Formula; Symmetry; Functional; Formation enthalpy [eV/atom]; expt.
AsNiSc; Pnma; r²SCAN; -1.1; -
Ba2CaAs2; P3m1; r2SCAN+rVV10; -1.3; -
LiMnGeF7; C2; r2SCAN+rVV10; -2.9; -
Al2Br6Hg5I2; P-1; r2SCAN+D4; -0.7; -
F6LiP; P-31c; r2SCAN0; -3.1; F6LiP (R-3): formation enthalpy -2296 kJ/mol (298.15 K)
CrCuF6; P2/c; r2SCAN+U; -2.4; -
Co3MnN; P4/mmm; r²SCAN; -0.1; -
AlLi2Mg; F-43m; HSE; -0.1; -
TmB3O6; R3; GGA-PBE; -2.6; -
FeSnF7; Cmc21; GGA-PBE; -2.2; -
Al2BaO4; Ama2; r²SCAN; -3.3; Al2BaO4 (P63): formation enthalpy -2327.6 kJ/mol, or -3.4462 eV/atom (298 K)
CCeMn; P42/mmc; r²SCAN; -0.2; -
CsO7P2Sb; P312; r²SCAN; -2.1; -
LaNi2Si5; P4mm; r²SCAN; -0.5; -
LiNdOS; P4/nmm; GGA-PBE; -2.4; -
FeSi; P21/c; r²SCAN; -0.2; FeSi (P213): formation enthalpy -18.38 kcal/mol, or -0.3985 eV/atom (298 K)
GaSc2Zn; Amm2; r²SCAN; -0.5; -
LiNZn; F-43m; r2SCAN+rVV10; -0.4; formation enthalpy -137 kJ/mol, or -0.475 eV/atom (powder, high-temperature oxide melt drop solution calorimetry)
Zr3Ta2Si3; P63/mcm; GGA-PBE; -0.8; -
Co3O4; I-4; r2SCAN+U+rVV10; -1.0; Co3O4 (spinel, Fd-3m): formation enthalpy -210 kcal/mol (298 K)
ClCrCs3O4; I4/mcm; r²SCAN; -2.1; -
BeF4Fe; I-4; r2SCAN+U; -2.9; -
AlNaSi; P4/nmm; r²SCAN; -0.1; -
BiClF6Rb; Cm; r²SCAN; -2.1; -